## ordered W₀.₅Mo₀.₅Se₂ (#187), +2% biaxial strain in (0001), no Poisson relaxation
HSE06@PBE results
computed bandgap: 1.17 eV
lab value: W0.5Mo0.5Se2 (monolayer, P63/mmc): optical gap 1.57 eV (monolayer, 300 K, photoluminescence)

## O₈SiSnZn₄ (#82), using the Zn₄GeSiO₈ cell parameters
PBEsol results
computed bandgap: 1.90 eV

## ordered W₀.₂₅Mo₀.₇₅O₃, atomically thin sheet
PBE results
remark: doubtful: the gap is so narrow that the bands may be crossed or inverted
computed bandgap: 0.14 eV

## O₈Si₂SnTi (#5), using the SnSi₂GeO₈ cell parameters
PBE0 results
computed bandgap: 6.17 eV